DFT results

Within DFT-PBEsol, L12 Ni₃Fe (space group No. 221) is found to have a density of states within about 0.2 eV of the Fermi energy of 0.757 states/eV per atom, a near-E_F spin polarization of -58.75 %, a Hill shear modulus of 106.8 GPa, an E_VRH of 276.3 GPa, a c11 of 312.7 GPa and a c12 of 177.1 GPa. Experimentally, it has a C11 of 246 GPa (298 K) and a C12 of 153.8 GPa (rectangular parallelepiped resonance).

Within PET-OMat-S (machine-learned potential), rock salt silicon carbide (uniaxially strained by +3.6% along [111]) (remark: without LO-TO splitting) is found to have a highest Γ-point phonon frequency of 352 cm-1. Experiment gives unstrained SiC (3-layer polytype, F-43m) a highest zone-centre phonon of 795 cm⁻¹ (Raman).